LiMgGaH6 (#102) | r²SCAN | cell volume per atom: 9 Å³/atom
GeSb3AsTe4 (P3m1) | r2SCAN+rVV10 | cell volume per atom: 29 Å³/atom
LaLu3O6 (#148) | r2SCANh | cell volume per atom: 14 Å³/atom
BaCoF4 (#36) | r²SCAN | cell volume per atom: 15 Å³/atom [experiment: volume 15.02 Å³/atom (diffraction)]
YHBr2 (#194) | r2SCAN+rVV10 | cell volume per atom: 22 Å³/atom
ErRh2In (Fm-3m) | GGA-PBE | cell volume per atom: 18 Å³/atom
RaSr2WO6 (#160) | r²SCAN | cell volume per atom: 16 Å³/atom
Nb3Sb7 (Im-3m) | r²SCAN | cell volume per atom: 24 Å³/atom